Simulation summary

At the r2SCAN+rVV10 level, trigonal TiMnSnSb (P3m1) shows a largest atomic moment of 3.72 μB, a magnetisation of 0.53 T, a size of the spin polarisation at Fermi level of 36 % and a lead of parallel spins over the best other order of 49 meV per magnetic atom.
According to r2SCAN+U, monoclinic CoV$_2$O$_6$ (C2) has a largest atomic moment of 2.48 μB, a magnetisation of 0.00 T and a lead of parallel spins over the best other order of -3 meV per magnetic atom. In the lab, CoV2O6 (C2/m) shows an ordered moment of 4.77 μB (for Co, including a large orbital part, at 4 K, by neutron diffraction, on a powder). In the lab, CoV2O6 (P-1) shows a saturation moment per atom of 0.3222 μB (powder, in a saturating field, 2 K, magnetisation isotherm).